DFT results

When argentic oxide (space group C2/c) is calculated with SOGGA11, the calculated band gap E_g is 0.00 eV. In the lab, AgO (P21/c) shows a band gap of 1.1 eV (upper end of a quoted experimental range).

When the (100) surface of Co4Cu (space group I4/m) (8.2 Å film) is calculated with hybrid DFT (HSE06), the calculated band gap E_g is 0.00 eV.

We ran N12-SX on a sheet of Hf2Zr3Se10 (space group C2/m) (1 layer) and found that its calculated band gap E_g is 1.25 eV.

When H2 S2 Se1 Th2 (space group R3̄m) is calculated with HSE06+D3(BJ), the calculated band gap E_g is 3.52 eV.

When H4 K1 Mg1 Rb1 (space group I4mm) is calculated with r²SCAN-L, the calculated band gap E_g is 3.70 eV.

When Fe1 Ta2 V1 (space group P4/mmm) is calculated with DFT-LDA, the calculated band gap E_g is 0.00 eV.

We ran hybrid DFT (HSE06) on the (001) surface plane of Ag1 Se2 Y1 (space group P2₁2₁2₁) (20.4 Å thick film) and found that its calculated band gap E_g is 2.13 eV.

When the (001) surface of Y3AlSe2 (space group Immm) (19.0 Å film) is calculated with hybrid DFT (HSE06), the calculated band gap E_g is 0.00 eV.